Compound & Space group & System & Theory & Remark & Result & experiment \\
\hline
hexagonal V2CSb & #194 & +1.5% biaxial strain in the (0001) plane & HISS+SOC & - & DOS within ~0.2 eV of EF 0.526 states/eV per atom & - \\
orthorhombic LaMn2SiN & #63 & - & r2SCAN & - & ΔEf -0.9 eV per atom & - \\
tetragonal WCoCu & #107 & on the lattice of WRuCu & PBEsol & doubtful: two programs disagree under PBEsol & k (589 nm) 3.568 & - \\
hexagonal Hf3Rh2AuAl3 & #189 & - & LDA & - & DOS within ~0.2 eV of EF 0.318 states/eV per atom & - \\
tetragonal ScCo2Sn & #123 & P4/mmm order with 67% unlike pairs & MACE-MPA-0 (machine-learned potential) & - & volume per atom 15 Å³ per atom & ScCo2Sn (Fm-3m): volume 14.81 Å³/atom (diffraction) \\
C4H12F4O2Se2Sn2 & P-1 & - & B1WC & - & calculated smallest direct gap 5.073 eV & - \\
tetragonal UAu2B2C & #139 & - & N12 & - & volume per atom 13 Å³ per atom & - \\
orthorhombic MgYPd & #62 & - & PET-OMat-S (machine-learned potential) & - & modulus of rigidity (Hill average) 16.51 GPa; polycrystalline Young's modulus (Hill) 45.80 GPa; E − E(P-62m) 14.02 meV per atom; VRH Poisson's ratio 0.387; polycrystalline longitudinal elastic wave velocity vl 4.015 km/s; isotropic aggregate VS 1.723 km/s & - \\